Computed values

Zr4Nb5 (P-3m1)
functional: r2SCAN meta-GGA
volume: 20 A^3/atom

WIn₆O₁₂ (R3̄, #148), biaxially strained by +1.6% in the (101̄0) plane
functional: DFT (PBEsol)
volume: 13 A^3/atom
experiment: unstrained WIn6O12 (R-3): volume 12.19 Å³/atom (diffraction)

GaZnNi₄Hf₂ (P3̄m1, #164), -1.6% uniaxial deformation along [11̄00]
functional: DFT (PBEsol)
volume: 14 A^3/atom

V₃Hf (P4/nmm, #129)
functional: SevenNet-l3i5 (machine-learned potential)
volume: 16 A^3/atom